At the PET-OMAD-S (machine-learned potential) level, cubic BAs (F-43m) shows a volume of 13.6 Å³ per atom. As measured, BAs (F-43m) has a volume of 13.63 Å³/atom (diffraction).
According to GFN1-xTB (tight binding), Pb4TeSe3 (Pm-3m, No. 221) has a volume of 27.2 Å³ per atom.
According to MACE-MPA-0 (machine-learned potential), TaAg3 (Pm-3m) has a volume of 18.2 Å³ per atom.
According to DFT (PBE), hR3-calcium disilicide has a volume of 22.6 Å³ per atom. Experiment gives CaSi2 (P-3m1) a volume of 22.25 Å³/atom (diffraction).
At the r2SCAN meta-GGA level, Ge5Si (I-4m2, No. 119) shows a volume of 22.4 Å³ per atom.
According to PBE+D4, alpha-LiAlO2 (R-3m) (at 1.5 GPa) has a volume of 8.0 Å³ per atom. Experimentally, LiAlO2 (P41212) at ambient pressure has a volume of 10.52 Å³/atom (diffraction).
At the DFT (PBEsol) level, vacancy-ordered double perovskite rubidium hexachlorozirconate (Fm-3m, No. 225) shows a volume of 28.6 Å³ per atom. When it is measured, the volume is 29.29 Å³/atom (diffraction).
According to DFT (PBEsol), Al4Ni3Co (Im-3m, No. 229) has a volume of 11.6 Å³ per atom.
At the DFT (PBEsol) level, fluorite-type Sn2Pt (Fm-3m, No. 225) shows a volume of 22.4 Å³ per atom. Experiment gives Sn2Pt (Fm-3m) a volume of 22.25 Å³/atom (diffraction).
According to DFT-LDA, zinc-blende GaSb (F-43m) (at 4 GPa) has a volume of 26.0 Å³ per atom.
According to DFT (PBEsol), calcium thioaluminate (I-4, No. 82) has a volume of 22.0 Å³ per atom.
According to DFT (PBEsol), MoW2C3 (P-6m2, No. 187) has a volume of 10.2 Å³ per atom.
At the Vashishta (force field) level, silica (Cc, No. 9) (P = 6 GPa) shows a volume of 12.1 Å³ per atom. When SiO2 (Cc) at ambient pressure is measured, the volume is 14.74 Å³/atom (diffraction).
At the DFT (PBEsol) level, Au4Al3Ga5 (P-43m) shows a volume of 18.3 Å³ per atom.
According to PET-OMAD-S (machine-learned potential), Pt2Ge3 (P-3m1, No. 164) has a volume of 17.5 Å³ per atom.
At the rigid-ion Morse (force field) level, rutile SnO2 (P42/mnm) (-0.8% biaxial strain in the (001) plane) shows a volume of 11.8 Å³ per atom. When unstrained SnO2 (P42/mnm) is measured, the volume is 11.92 Å³/atom (diffraction).